| Crystal | Space group | System | Theory | Remark | Calculated smallest direct gap [eV] | experiment |
|---|---|---|---|---|---|---|
| CdPb₂S₃ | Immm, #71 | - | HSE06@PBE | - | 1.724 | - |
| ZnCa₅O₆ | C2/m, #12 | (010) facet, d_slab = 10.0 Å | vdW-DF3-opt2 | - | 1.786 | - |
| Th₂N₂S | P-3m1, #164 | (11-20) facet, d_slab = 12.0 Å | GGA-PBEsol | - | 1.389 | - |
| BaTeSe₂ | C2/c, #15 | (001) facet, d_slab = 10.8 Å | HSE12 | - | 1.603 | - |
| hafnium(IV) oxide | Pmn2₁, #31 | - | HSE | - | 5.793 | HfO2 (phase not stated): smallest direct gap = 5.9 eV |
| ordered K₀.₅Na₀.₅TlO | Cm, #8 | (010) facet, d_slab = 7.1 Å | HSE | - | 2.199 | - |
| CoCaNaH₆ | F-43m, #216 | - | HSEsol | - | 4.322 | - |
| BaS3 | Aea2 | (010) surface, 8.6 Å film | r2SCAN+D4 | - | 1.843 | BaS3 (P-421m): optical gap = 2.6 eV (give or take 0.1, at room temperature, from a Tauc plot of transmittance, on a polycrystalline film) |
| silver indium disulfide | Pmn2₁, #31 | (100) facet, d_slab = 10.3 Å | HSE | - | 1.812 | bulk AgInS2 (I-42d): band gap = 1.87 eV (300 K) |
| Rb₄OBr₂ | I4/mmm, #139 | (100) facet, d_slab = 8.1 Å | optPBE-vdW | doubtful: the gap is so narrow that the bands may be crossed or inverted | 0.051 | - |
| InGa4PSb4 | R3m | (11-20) surface, 6.4 Å film | r2SCAN+SOC | - | 0.583 | - |
| BeMgSe₂ | I-42d, #122 | - | r2SCAN+D3(BJ) | - | 3.234 | - |
| calcium orthosilicate | C2/c, #15 | (010) facet, d_slab = 11.0 Å | r2SCAN+D3(BJ) | - | 4.344 | - |
| InLaOSe₂ | Aem2, #39 | (110) facet, d_slab = 5.3 Å | HSE | - | 2.898 | - |
| Pb3S2Te | C2/c | (010) surface, 19.5 Å film | HSE | - | 0.786 | - |
| SnInI₃ | C2/m, #12 | - | HSE | - | 2.106 | - |